DFT results

According to r2SCAN+D3(BJ), Hf3Se4Te2 (#12) (-3% (100) biaxial strain) has a V/N of 27 Å3/atom.
At the DFT (PBEsol) level, KRbLaYTe4 (#10) (-1.6% (001) biaxial strain) shows a V/N of 36 Å3/atom.
At the HSE06 hybrid DFT level, ordered AlP0.4As0.6 (#119) shows a V/N of 22 Å3/atom.
At the DFT (PBEsol) level, In2SnTe2S3 (#1) shows a V/N of 34 Å3/atom.
At the r2SCAN+D3(BJ) level, ordered Hf0.5Zr0.5S1.5Te0.5 (#8) (+1.5% (100) biaxial strain) shows a V/N of 26 Å3/atom.
According to DFT (PBEsol), RbCaSb (#129) has a V/N of 40 Å3/atom.
At the DFT (PBEsol) level, BaLuO6Br (#149) (at 9 GPa) shows a V/N of 14 Å3/atom.
At the r2SCAN meta-GGA level, Fr2NbSeI5 (#107) shows a V/N of 44 Å3/atom.
At the r2SCAN meta-GGA level, ordered In2Si1.5Ge0.5O7 (#6) shows a V/N of 12 Å3/atom.
At the DFT (PBEsol) level, YCrSi (#129) (remark: not the ground state; doubtful) shows a V/N of 18 Å3/atom.
According to HSE06 hybrid DFT, ordered GaP0.6As0.2Sb0.2 (#160) has a V/N of 22 Å3/atom.
According to SevenNet-l3i5 (machine-learned potential), YScTa (#107) has a V/N of 23 Å3/atom.
According to TPSSh, CaMgSbH (#129) has a V/N of 21 Å3/atom.
At the r2SCAN meta-GGA level, Zr3Ti3Ge2As (P-62m) (-1% biaxial strain in the (0001) plane) shows a V/N of 18 Å3/atom.
According to r2SCAN meta-GGA, Ti3VC2N2 (#99) has a V/N of 10 Å3/atom.
According to WC, Nb2Pd2LiAg (#38) has a V/N of 16 Å3/atom.
According to r2SCAN meta-GGA, In4PAsSb2 (R3m) (at 1.5 GPa) has a V/N of 30 Å3/atom.
According to rMS-RPBEl, cubic CaZrF6 (#225) has a V/N of 21 Å3/atom.
According to DFT (PBEsol), ordered In0.5Al0.25Ga0.25Se (#8) has a V/N of 26 Å3/atom.
According to r2SCAN meta-GGA, ordered Na0.5Li0.5BeP (#164) has a V/N of 16 Å3/atom.
According to OFR2, LuPd2Sn (Fm-3m) has a V/N of 18 Å3/atom. In experiments on it, the volume is 18.34 Å³/atom (diffraction).
At the DFT-LDA level, Sb2S2Se (#166) shows a V/N of 24 Å3/atom.
At the HSE06 hybrid DFT level, Pb3SnS2Se2 (#65) (at 4 GPa) shows a V/N of 26 Å3/atom.
At the r2SCAN+SOC level, LaRu3B2 (#191) shows a V/N of 14 Å3/atom. As measured, it has a volume of 13.63 Å³/atom (diffraction).